crystal; space group; lab value; functional; V/N [Å³/atom]
Ag12ZnSn3; P4/mmm; -; r²SCAN; 18.3
La2Rh4Ge3As; P-4m2; -; r²SCAN; 18.6
YBiCr2O8; F222; -; r2SCAN+U; 13.7
Ti2MoGa2; P4/mbm; -; r²SCAN; 15.7
Cs2RbRhO2; Pnnm; -; r2SCAN+rVV10; 26.9
Mo3Cr3Si2; R32; -; r²SCAN; 13.1
Nb7Fe3B8; P6/mmm; volume 11.01 Å³/atom (295 K, diffraction); r²SCAN; 11.0
HgNi2F6; P-31m; -; r2SCAN+U; 12.9
YAgAu4; F-43m; -; r²SCAN; 19.5
ZrAg4; I4/m; -; r²SCAN; 18.0
lanthanum aluminate; Cmcm; LaAlO3 (Pm-3m): volume 11.11 Å³/atom (diffraction); r²SCAN; 14.8
Mg2Pd3Sn3; P63/mcm; -; r²SCAN; 19.6
KCuBr3; P21/c; -; r2SCAN+U+rVV10; 27.2
CaY3Te4; Cmmm; -; r2SCAN+rVV10; 29.4
Sc4Ti2Ge3N3; C2/c; -; r²SCAN; 14.4
KTlAgBr5; C2/c; -; r2SCAN+rVV10; 33.8